r2SCAN meta-GGA gives the (010) ZrSc₂N₃ surface (Immm) an electron work function of 2.07 eV.

r²SCAN, against HSE06's band edges gives the point defect Cu_Cd in BeCd₃O₄ (Pmn2₁) a donor ionisation energy (E_C − E_D) of 0.90 eV and an ionisation energy of the defect's deepest level with respect to the closer band edge of 0.90 eV.

r²SCAN+rVV10 predicts that the (111) LiSiB surface (F4̄3m) (remark: may be polar) has a specific surface energy of 2.04 J/m^2.

r²SCAN+rVV10 gives Nb₂SrKO₆ (P4/mmm) a calculated density of 5.27 g/cm3, a formation energy with respect to competing phases of -18 meV per atom, an atomization energy per atom of 6.39 eV atom⁻¹ and a total density of states (TDOS) at E_F of 0.18 per eV per atom.

r2SCAN meta-GGA predicts that Co₁₂Ca₂Si₇ (P6̄) has a calculated density of 6.27 g/cm3, a formation energy with respect to competing phases of 48 meV per atom, an atomization energy per atom of 4.81 eV atom⁻¹ and a total density of states (TDOS) at E_F of 0.39 per eV per atom.

r2SCAN meta-GGA gives Mo2CoB2 (Immm) an E_f of -0.46 eV atom⁻¹.

r2SCAN meta-GGA predicts that FeNi5Al2 (Pbam) has a magnetic moment of 0.51 Bohr magnetons per atom.

r2SCAN meta-GGA gives Pd₁₂Zr₃Mg (P4/mmm) an elongation of the Wulff shape of 1, an equilibrium crystal shape (ECS) flatness of 1.22, a mean specific surface energy of the Wulff polyhedron of 1.769 J/m^2, an E_f of a 5 nm nanoparticle of -0.552 eV atom⁻¹ and an equilibrium crystal shape (ECS) sphericity Ψ of 0.93.

r2SCAN meta-GGA predicts that a dilute Si solute in Al31Si (Pm-3m) has a dopant heat of solution ΔH_sol of 0.60 eV, an enthalpy of solution of the dopant at saturation of 0.60 eV, a volume change per dopant atom of -2.4 Å^3 and an E_b (solute–vacancy) of 0.09 eV.

r²SCAN, against HSE06's band edges gives Zn on Ga's site in Ga3AlN4 (Pm) an ionisation energy of the defect's deepest level with respect to the closer band edge of 0.75 eV and an acceptor ionisation energy (E_A − E_V) of 0.75 eV.

r2SCAN meta-GGA gives NbGeAs (P4/nmm) an average volume per atom of 17.0 Å³ per atom.

HSE06 hybrid DFT predicts that HgAg₂GeTeS₃ (Cm) has an average volume per atom of 25.3 Å³ per atom.

the study of doping limits (r²SCAN, against HSE06's band edges) predicts that rubidium hexatitanate (C2/m) has an n-type pinning energy below the CBM of -0.22 eV and a p-type dopability limit above the valence band edge of 1.66 eV.

DFT (PBEsol) gives the (010) Sc₃Te surface (Cmcm) a specific surface energy of 1.08 J/m^2.

r2SCAN meta-GGA gives the (211) GaInMgO₄ surface (Imma) a specific surface energy of 1.51 J/m^2.

r2SCAN meta-GGA predicts that the (110) Pt₂Tl₂O₇ surface (Fd3̄m) has a specific surface energy of 1.64 J/m^2.

r²SCAN+rVV10 predicts that the (100) surface of ZnBe3Te4 (P-43m) has a specific surface energy of 0.76 J/m^2.

Experimentally, CuBi2KS4 (Cmc21) has a volume of 24.71 Å³/atom (diffraction). r²SCAN+rVV10 gives CuBi₂KS₄ (Cmc2₁) an average volume per atom of 24.2 Å³ per atom.

r2SCAN meta-GGA predicts that Au₃Pd₂Y₃ (P4/mmm) has an average volume per atom of 20.7 Å³ per atom.

r2SCAN meta-GGA predicts that CdAg₃Sr₄ (Pmm2) has a B_0 of 29 GPa.

r2SCAN meta-GGA gives TaMn3Ni12 (P4/mmm) (remark: the magnetic order is undecided) a magnetic moment of 1.02 Bohr magnetons per atom.

Experimentally, InAs (F-43m) has a surface energy of 0.43 J/m² (single crystal, (110) face, indentation). r²SCAN+rVV10 gives the (11-20) surface of wurtzite InAs (P63mc) a specific surface energy of 0.63 J/m^2.

r2SCAN meta-GGA predicts that Li5NiNb6O18 (P1) has an E_f of -2.67 eV atom⁻¹.

r2SCAN meta-GGA gives a neutral N vacancy in Y8N7 (Fm-3m) a change in net spin moment caused by a single vacancy of 0.00 μ_B.

r²SCAN+rVV10 gives Tb₅PbTe₄ (I4/m) a calculated density of 8.56 g/cm3 and a total density of states (TDOS) at E_F of 0.41 per eV per atom.

r²SCAN+rVV10 predicts that BiTlNa (C2/m) has a shear modulus G of 7 GPa and an E of 19 GPa.

DFT (PBEsol) predicts that the (001) CoHf₃ surface (Cmcm) (spin polarization neglected) has an electron work function of 3.12 eV.

r2SCAN meta-GGA gives Al₂Co₂₁B₆ (Fm3̄m) a minimum anti-site pair energy of -0.03 eV.

r²SCANh predicts that Cd₁₅Hg₁₆CaO₃₂ (C2/m) has a computed energy band gap of 1.87 eV.

As measured, Ru2Si3 (P-4c2) has a band gap of 0.44 eV (tetragonal, high-temperature phase, above 1200 K, high-temperature resistivity). HSE06 hybrid DFT predicts that tetragonal ruthenium sesquisilicide has a computed energy band gap of 0.87 eV.

r2SCAN meta-GGA predicts that FeMnCaGe₂ (P4/nmm) has an E_f of -0.40 eV atom⁻¹.

r2SCAN meta-GGA gives Pd₅Li₂Si (Cmcm) a calculated density of 8.58 g/cm3, a formation energy with respect to competing phases of 118 meV per atom, an atomization energy per atom of 4.01 eV atom⁻¹ and a total density of states (TDOS) at E_F of 0.31 per eV per atom.